Computed values

We ran GGA-PBEsol on Ge2Si in P3m1, No. 156 (+2% uniaxial deformation along [11-20]) and found that its ΔE vs. the undeformed cell is 3.550 meV atom⁻¹ and its uniaxial stress (tension positive) is 2.608 GPa.

When K4InTaCl12 in R-3m, No. 166 is calculated with HSE06@PBE, the calculated energy band gap is 3.22 eV.

We ran PET-OMat-S (machine-learned potential) on CrH2 in Fm-3m, No. 225 (remark: not the ground state) and found that its bulk modulus K is 158 GPa.

When LiMg2 in P-3m1, No. 164 is calculated with DFT-LDA, the cell volume per atom is 20.7 Å³/atom.

We ran GGA-PBE on TaMo in Cmmm, No. 65 (under biaxial strain of +1.5% in the (100) plane) and found that its maximum first-shell bond length around molybdenum is 2.854 Å and its relative change in the (100) interplanar spacing is -1.254 %.

When SnSiO4 in P-421m is calculated with GGA-PBEsol, the density is 5.900 g/cc, the average nearest-neighbor distance ⟨dNN⟩ is 1.833 Å, the a-axis lattice constant is 4.473 Å, the unit-cell parameter c is 5.931 Å and the mean distance d_avg of the 6 nearest atoms from the Si site is 1.823 Å.

When antiperovskite Ni3ZnC is calculated with SevenNet-0 (machine-learned potential), the cell volume per atom is 10.7 Å³/atom.

We ran GGA-PBEsol on Na2CoGeO4 in Pmn21, No. 31 (under biaxial strain of -1% in the (100) plane) and found that its cell volume per atom is 13.0 Å³/atom. Measurements on unstrained Na2CoGeO4 (Pc) find a volume of 13.38 Å³/atom (diffraction).

When ordered CuGa0.5Al0.5Te2 in I-4, No. 82 is calculated with PET-OMat-S+D3(BJ) (machine-learned potential), the bulk modulus K is 56 GPa.

When fcc Cu is calculated with CHGNet 0.3.0 (machine-learned potential), the G_VRH is 31.10 GPa, the Hill Young's modulus EH is 87.97 GPa, the elastic tensor component C11 is 188.8 GPa, the elastic tensor component C12 is 161.9 GPa, the elastic tensor component C44 is 53.95 GPa and the Poisson's ratio (Hill) is 0.414. In experiments on it, the shear modulus is 44 GPa (approximate value), the Young's modulus is 120 GPa (hard drawn), the C11 is 168.4 GPa (cubic, single crystal, 298 K), the C12 is 123 GPa (fcc, single crystal, 298 K), the C44 is 75 GPa (single crystal, 300 K) and the Poisson's ratio is 0.343 (A1 (fcc)).

We ran Stillinger-Weber (force field) on wurtzite GaN in P63mc (remark: without LO-TO splitting) and found that its highest-frequency Γ mode without LO–TO splitting is 867 cm^-1. Experimentally, GaN (P63mc) has a highest zone-centre phonon of 692 cm⁻¹ (300 K, inelastic x-ray scattering).

We ran GGA-PBEsol on an isolated sheet of GaSBr and found that its average nearest-neighbor distance ⟨dNN⟩ is 2.443 Å, its distance between the outermost atomic planes is 5.555 Å, its a-axis lattice constant is 3.517 Å, its b lattice parameter is 5.000 Å and its mean distance d_avg of the 6 nearest atoms from the Ga site is 2.483 Å.

We ran PBE+D3(BJ) on MoReS4 in Cm, No. 8 (under biaxial strain of -0.5% in the (100) plane) and found that its cell volume per atom is 16.9 Å³/atom.

We ran GGA-PBE on hcp Ru in P63/mmc and found that its elastic tensor component C13 is 175.7 GPa, its elastic tensor component C33 is 632.4 GPa and its elastic tensor component C44 is 183.7 GPa. Experiment gives it a C13 of 168.2 GPa (hcp, single crystal, 298 K), a C33 of 624.2 GPa (hcp) and a C44 of 189.2 GPa (hexagonal, single crystal, 293 K, ultrasonic).

We ran r2SCAN meta-GGA on ZrNbN2 in P4/mmm (+2.4% biaxial strain in the (001) plane) and found that its electronic DOS in a window of about ±0.2 eV centered on the Fermi energy is 0.466 states/eV per atom and its avg. in-plane stress (+ = tension) is 13.35 GPa.

We ran PBE+SOC on SnF2 in Fm-3m, No. 225 (keeping the PbF2 lattice) and found that its calculated lowest direct bandgap is 3.394 eV.

When an isolated sheet of ScGe2SbS5 is calculated with GGA-PBEsol (remark: doubtful: the result may have an error that comes from the set-up or the analysis), the electron band mass is 1.35 m₀.

When Ir2ZnC2 in I4/mmm, No. 139 is calculated with GGA-PBE, the calculated energy band gap is 0.00 eV.

When Cs2PdC2 in P-3m1, No. 164 is calculated with GGA-PBEsol, the cell volume per atom is 28.4 Å³/atom. When it is measured, the volume is 29.02 Å³/atom (diffraction).

When vacancy-ordered double perovskite Rb2SnBr6 (under biaxial strain of +1% in the (110) plane, other dimensions fixed) is calculated with GGA-PBE, the average nearest-neighbor distance ⟨dNN⟩ is 2.928 Å, the distance from bromine to the closest atom in its first coordination shell is 2.653 Å and the maximum first-shell bond length around bromine is 2.655 Å.

When Th2Cu in I4/mcm, No. 140 is calculated with PET-OMat-S (machine-learned potential), the lowest zone-center optical phonon frequency (negative if imaginary) is 12.54 cm^-1.

We ran r2SCAN meta-GGA on a sheet of CdTeMoO6 and found that its a-axis lattice constant is 5.278 Å, its average nearest-neighbor distance ⟨dNN⟩ is 1.864 Å and its distance between the outermost atomic planes is 7.825 Å.

We ran PET-OMat-S (machine-learned potential) on zinc-blende GaP in F-43m (+2% uniaxial strain along [110]) and found that its ΔE vs. the undeformed cell is 3.070 meV atom⁻¹ and its uniaxial stress (tension positive) is 2.356 GPa.

When YNbO4 in P21, No. 4 (at a pressure of 6 GPa) is calculated with GGA-PBE, the calculated energy band gap is 2.48 eV. In the lab, YNbO4 (C2/c) at ambient pressure shows a band gap of 4.1 eV (powder, absorption edge and luminescence excitation).

We ran GGA-PBE on NbWCr2N2 in P4/nmm, No. 129 (ordering with P4/nmm symmetry, 50% of pairs unlike) and found that its cell volume per atom is 11.0 Å³/atom.

When ordered TiNb0.5Ta0.5Si2 in Pmmm, No. 47 (under biaxial strain of +1.6% in the (010) plane, other dimensions fixed) is calculated with PET-OMAD-S (machine-learned potential), the ΔE vs. the undeformed cell is 10.01 meV atom⁻¹ and the avg. in-plane stress (+ = tension) is 6.425 GPa.

We ran r2SCAN+rVV10 on ordered MgGe0.5Si0.5N2 in P21, No. 4 and found that its electron band mass is 0.31 m₀.

When WN2 in P-6m2, No. 187 (-1% uniaxial deformation along [1-100]) is calculated with HSE06 hybrid DFT, the calculated energy band gap is 1.72 eV.

We ran GGA-PBEsol on Ca4NSbBr2 in I-4m2, No. 119 and found that its electron band mass is 0.42 m₀.

We ran GGA-PBE on Ti3Nb2C2N3 in R3m, No. 160 (under biaxial strain of +2.25% in the (0001) plane) and found that its electronic DOS in a window of about ±0.2 eV centered on the Fermi energy is 0.401 states/eV per atom, its ΔE vs. the undeformed cell is 15.59 meV atom⁻¹ and its avg. in-plane stress (+ = tension) is 10.74 GPa.

We ran PBE+D3(BJ) on WMoS2Se2 in P3m1 (remark: without LO-TO splitting) and found that its highest-frequency Γ mode without LO–TO splitting is 438 cm^-1.

When ordered AlP0.25As0.75 in Cm, No. 8 is calculated with AM05 (remark: doubtful), the electron band mass is 0.32 m₀.